Simulation summary

crystal  symmetry  case  measured  theory  remark  result
orthorhombic ZrV2C3  No. 71  -  -  PBEsol  -  average distance from V to its 6 nearest neighbors 2.133 angstrom
beta-Si3N4  P63/m  neutral N vacancy (site 1 of 2), 28-atom cell  -  LDA  -  net spin magnetization integrated over the cell 1 μB; highest spin moment of any atom 0.106 μB
tetragonal IrPd  No. 123  -  -  WC  -  density of states within about 0.4 eV of the Fermi energy 1.375 states/eV per atom
tetragonal In2GaAs3(100) surface  No. 119  8.3 Å thick film  -  PBEsol+D3  doubtful: it includes the strain energy of another functional's geometry  surface energy 0.74 J/m²
1T-hafnium(IV) sulfide  No. 164  sheet, number of layers: 2  -  optB86b-vdW  -  CBM depth below vacuum 5.27 eV
orthorhombic distrontium copper trioxide(001) surface  No. 71  18.8 Å thick film  -  PBEsol+D3(BJ)  doubtful  density of states within about 0.2 eV of the Fermi energy 0.114 states/eV per atom
Pt  R-3m  neutral C interstitial, under +2.4% of biaxial strain in the (111) plane, 27-atom cell, from the pure elements  -  PBE  doubtful: it includes the strain energy of another functional's geometry  formation energy 2.33 eV
monoclinic SnSi2Ge3  No. 8  -  -  HSE06  -  calculated energy gap 0.81 eV
β-gold monoselenide  No. 12  -  volume 23.02 Å³/atom (diffraction)  PBEsol  -  average volume per atom 22.2 Å³ per atom
tetragonal BaPbAlTaO6  No. 119  -  -  HSE06  -  calculated largest energy gap near the Fermi level 4.596 eV; calculated HOMO-LUMO gap 4.596 eV
TiNbO4  Cmmm  (100) surface, 10.0 Å film  -  r2SCAN  doubtful: it includes the strain energy of another functional's geometry  surface energy 1.03 J/m²
orthorhombic CdSn5O6  No. 25  -  -  PBE+D3(BJ)  -  lattice parameter a 3.840 angstrom; unit-cell parameter b 11.41 angstrom; c lattice constant 4.656 angstrom
monoclinic ordered GeS0.5Te0.5(010) surface  No. 8  8.1 Å thick film  -  revPBE  -  CBM depth below vacuum 3.81 eV
t-hafnium dioxide(100) surface  -  10.8 Å thick film  -  r2SCAN  doubtful: it includes the strain energy of another functional's geometry  surface energy 1.27 J/m²
orthorhombic NaAuPb  No. 69  -  -  PBEsol  without LO-TO splitting  ω_max(Γ) 164 cm-1
rhombohedral AlCu(10-10) surface  No. 166  6.4 Å thick film  -  PBEsol  -  surface energy 1.14 J/m²